Calculated properties

Compound, Space group, System, Theory, Remark, Result, expt.
vanadium(IV) oxide(B), C2/m, -, PBEsol, -, DOS within ~0.4 eV of EF 0.430 states/eV per atom; spin polarization ratio near the Fermi energy 81.88 %, -
NbSTe, P-6m2, P-6m2 order with 5% unlike pairs, r2SCAN, doubtful, DOS within ~0.4 eV of EF 0.741 states/eV per atom, -
Ga4Mn, Im-3m, +3.6% biaxial strain in the (001) plane, LDA (VWN), -, DOS within ~0.4 eV of EF 0.431 states/eV per atom; maximum spin magnetic moment on a single atom 0.993 μB, "Ga4Mn (Im-3m): ordered moment 0.8 μB (for Mn, at 1.5 K, by neutron powder diffraction, on a polycrystal)"
MoNb2S8W, P-6m2, -, GFN1-xTB (tight binding), doubtful: it relaxed to a cell whose proportions differ from the given one's by over 8%, DOS within ~0.4 eV of EF 0.484 states/eV per atom, -
Pb3ZrNb2O9, P4/mmm, -, PBEsol, -, DOS within ~0.4 eV of EF 0.298 states/eV per atom, -
N2P2Ti3, P2_1/m, -, PBE, -, DOS within ~0.4 eV of EF 0.213 states/eV per atom, -
GePdPtSi, Pm, "-3.6% uniaxial strain along [001], other dimensions held", r2SCAN, -, DOS within ~0.4 eV of EF 0.246 states/eV per atom; energy difference ΔE with respect to the unstrained lattice 17.72 meV/atom; uniaxial stress (tension positive) -10.35 GPa, -
AgAuNi2, C2/m, spins ferromagnetic, PBE, -, DOS within ~0.4 eV of EF 1.098 states/eV per atom; spin polarization ratio near the Fermi energy -49.06 %; maximum spin magnetic moment on a single atom 0.433 μB, -
Cs4FP, Pmn2_1, +1.5% biaxial strain in the (001) plane, PBEsol, -, DOS within ~0.4 eV of EF 0.311 states/eV per atom; energy difference ΔE with respect to the unstrained lattice 1.582 meV/atom; average in-plane stress (tensile positive) 0.433 GPa, -
Pt3SSe7Ti, P3m1, -, PBE+D3(BJ), -, DOS within ~0.4 eV of EF 0.294 states/eV per atom; spin polarization ratio near the Fermi energy 10.42 %; maximum spin magnetic moment on a single atom 0.122 μB, -
MoNbSe8W2, P-6m2, -3% biaxial strain in the (0001) plane, PBE, doubtful, DOS within ~0.4 eV of EF 0.244 states/eV per atom, -
MoNbS8W2, Pmm2, -, GFN1-xTB (tight binding), -, DOS within ~0.4 eV of EF 0.294 states/eV per atom, -
Ti2Ni2GeSi, P21/m, +0.5% biaxial strain in the (010) plane, LDA, "doubtful: the average over energy may be far from the value at the Fermi level itself, and can even change the other way", DOS within ~0.4 eV of EF 0.502 states/eV per atom, -
N6Nb5, P6_3/mcm, -1.5% biaxial strain in the (11-20) plane, LDA, -, DOS within ~0.4 eV of EF 0.276 states/eV per atom; energy difference ΔE with respect to the unstrained lattice 9.668 meV/atom; average in-plane stress (tensile positive) -9.540 GPa, -
N2WZr, P-6, "-3% biaxial strain in the (0001) plane, other dimensions held", PBEsol, -, DOS within ~0.4 eV of EF 0.145 states/eV per atom; energy difference ΔE with respect to the unstrained lattice 49.20 meV/atom; average in-plane stress (tensile positive) -24.27 GPa, -
PtMo3Te8, Pmm2, +0.75% biaxial strain in the (010) plane, rVV10, -, DOS within ~0.4 eV of EF 0.412 states/eV per atom; energy difference ΔE with respect to the unstrained lattice 0.952 meV/atom; average in-plane stress (tensile positive) 0.768 GPa, -
cadmium germanium diarsenide (CdGeAs2), Pmm2, -, r2SCAN, -, DOS within ~0.4 eV of EF 0.171 states/eV per atom, -
Sn7Si5, P3m1, -2% biaxial strain in the (0001) plane, revPBE, -, DOS within ~0.4 eV of EF 0.143 states/eV per atom, -
CNb3S2, P-3m1, -, LAK, -, DOS within ~0.4 eV of EF 0.640 states/eV per atom, -
Cr7MoN8, Cm, +1.5% biaxial strain in the (001) plane, PBE, doubtful, DOS within ~0.4 eV of EF 0.617 states/eV per atom; energy difference ΔE with respect to the unstrained lattice 5.530 meV/atom; average in-plane stress (tensile positive) 6.901 GPa, -
S6Se2SnW3, Pm, -, PBE+D3(BJ), -, DOS within ~0.4 eV of EF 0.190 states/eV per atom, -
B2C3Cu6O3, Pmm2, -, r2SCAN, -, DOS within ~0.4 eV of EF 0.319 states/eV per atom, -
monoclinic C5Nb6, -, +2.4% uniaxial strain along [100], PBEsol, -, DOS within ~0.4 eV of EF 0.353 states/eV per atom, -
Mo3ReS8, P-6m2, -, GFN1-xTB (tight binding), doubtful: it relaxed to a cell whose proportions differ from the given one's by over 8%, DOS within ~0.4 eV of EF 0.209 states/eV per atom; GH 18.82 GPa; modulus of elasticity (Hill average) 50.55 GPa; C11 134.9 GPa; C12 61.34 GPa; C13 11.93 GPa, -
S4TiW, Imma, at 20 GPa, r2SCAN, "doubtful: the average over energy may be far from the value at the Fermi level itself, and can even change the other way", DOS within ~0.4 eV of EF 0.412 states/eV per atom, -
Cu2Ga2HfO8Sn, Imm2, on the lattice of Cu2In2HfSnO8, LDA, -, DOS within ~0.4 eV of EF 0.409 states/eV per atom; spin polarization ratio near the Fermi energy -20.88 %; maximum spin magnetic moment on a single atom 0.146 μB, -
AlHf, P4/mmm, -, r2SCAN, -, DOS within ~0.4 eV of EF 0.640 states/eV per atom, -
Sr4Bi3, I-43d, +1.2% uniaxial strain along [111], PBEsol, doubtful, DOS within ~0.4 eV of EF 0.544 states/eV per atom, -
CoNiGeSi, Pm, "+2% biaxial strain in the (001) plane, other dimensions held", LAK, -, DOS within ~0.4 eV of EF 0.319 states/eV per atom, -
N2TiZr, C2/m, "-4.5% uniaxial strain along [001], other dimensions held", r2SCAN, -, DOS within ~0.4 eV of EF 0.362 states/eV per atom; energy difference ΔE with respect to the unstrained lattice 37.15 meV/atom; uniaxial stress (tension positive) -25.17 GPa, -
PtSSe, C2, -, r2SCAN, -, DOS within ~0.4 eV of EF 0.144 states/eV per atom, -
B8Re3W, Imm2, +2.4% biaxial strain in the (001) plane, PBE, -, DOS within ~0.4 eV of EF 0.268 states/eV per atom, -